We ran DFT-r2SCAN on Fe<sub>5</sub>Ir<sub>7</sub> [Cmmm, No. 65] and found that its volume per atom is 13 Å³/atom.
We ran DFT-r2SCAN on GdCoRuGe<sub>2</sub> [I-4m2, No. 119] and found that its volume per atom is 17 Å³/atom.
When Ti<sub>3</sub>Rh<sub>2</sub>In<sub>3</sub> [P-62m, No. 189] is calculated with DFT-r2SCAN, the volume per atom is 18 Å³/atom.
When hexagonal pentatitanium trisilicide is calculated with DFT-r2SCAN, the volume per atom is 15 Å³/atom. As measured, Ti5Si3 (P63/mcm) has a volume of 15.57 Å³/atom (diffraction).
When La<sub>5</sub>Sn<sub>2</sub>Sb<sub>2</sub> [Cmce, No. 64] is calculated with r2SCAN+rVV10, the volume per atom is 33 Å³/atom.
When AgCuZnGeTe<sub>4</sub> [I-4, No. 82] is calculated with r2SCAN+rVV10, the volume per atom is 28 Å³/atom.
When FePd6Au [P4/mmm] is calculated with DFT-r2SCAN, the volume per atom is 15 Å³/atom.
We ran r2SCAN+rVV10 on Ge<sub>3</sub>Te<sub>2</sub>S [P-3m1, No. 164] and found that its volume per atom is 24 Å³/atom.